Formula, Space group, Case, lab value, Method, Volume [Å³/atom]
Y3TeS2, P-3m1, -, -, r²SCAN, 23.7
Nb6NiPt, No. 200, -, -, r²SCAN, 16.8
A15 Mo3Si, -, -, volume = 14.64 Å³/atom (diffraction), OFR2, 14.4
SrCu2Ga3, No. 191, -, -, PET-OMat-S (machine-learned potential), 18.1
Cs2PbF6, P-3m1, at 6 GPa, -, PET-MAD-S 1.6 (machine-learned potential), 17.0
AgPN2, No. 122, -, -, BLYP, 11.9
Al2InGaPSb3, Amm2, -, -, GGA-PBEsol, 28.0
SrCaO2, R-3m, -, -, PET-OMat-S+D3(BJ) (machine-learned potential), 15.4